Simulation summary

perovskite YGaO3 (Pnma), S substituting for O (4-fold site), 1 in 24 by BEEF-vdW (remark: doubtful: it includes the strain energy of another functional's geometry) → substitution energy 4.2 eV
RbTeS2 (P1) by optB88-vdW (remark: doubtful) → hole mass (harmonic mean over directions) 0.949 m_e
Sr2Ga3 (Fdd2) by PET-OMat-S (machine-learned potential) → bulk modulus 38 GPa
Hf2PtNiSi2 (R3m), (11-20)-oriented surface, d_slab = 6.3 Å by HSE06 (remark: doubtful: the run may have ended in a false, metastable or unconverged electronic or spin state) → work function 4.1 eV
ordered Si0.5Ge0.5C2N4 (P-43m) by r²SCAN (remark: doubtful: the cell and its end members may not have kept one structure) → energy of mixing from SiC2N4 and GeC2N4 in the Pn-3m structure -0.177 meV/atom
fluorite-type NiSi2, In_Ni center, 1 of 16 replaced by LDA (remark: doubtful) → density of states within about 0.4 eV of the Fermi level 0.359 states/eV per atom
CoCu5Sn6 (R-3) by BEEF-vdW (remark: doubtful: it includes the strain energy of another functional's geometry) → energy of formation 0.0 eV per atom
USi (Pnma), (010)-oriented surface, d_slab = 5.2 Å by GGA-PBEsol → calculated band gap 0.0 eV
V5RuSi2 (P-4m2) by r²SCAN → density of states within about 0.4 eV of the Fermi level 0.552 states/eV per atom
Ir2Co (I4/mmm), (001)-oriented surface, d_slab = 10.9 Å by GGA-PBEsol → work function 5.6 eV
TiV2Se6 (C2/m), sheet, 2 layers by HISS (remark: doubtful: this k-mesh is coarse for a metal) → work function 6.2 eV
wurtz-stannite Cu2MnSiS4 by PBE0-1/3 → calculated widest gap near the Fermi level 4.058 eV, calculated gap between filled and empty levels 4.058 eV, largest spin moment on one atom 4.526 μB [expt.: ordered moment 4.1 μB (for Mn, give or take 0.1, at 2 K, by neutron diffraction, on a powder)]
Ti4V3C2N5 (P-1) by r²SCAN → density of states within about 0.4 eV of the Fermi level 0.467 states/eV per atom
Ti4WGe3 (I4/mcm), (101)-oriented surface, d_slab = 11.3 Å by GGA-PBEsol → calculated band gap 0.0 eV
ordered GaAs0.8Sb0.2 (I-4), (100)-oriented surface, d_slab = 18.2 Å by r2SCAN+D3(BJ)-ATM → electron affinity 3.6 eV
Ni3Cu (Imm2), (100)-oriented surface, d_slab = 4.9 Å by GGA-PBEsol → density of states within about 0.2 eV of the Fermi level 1.702 states/eV per atom, spin polarisation near the Fermi level -75.78 %, largest spin moment on one atom 0.692 μB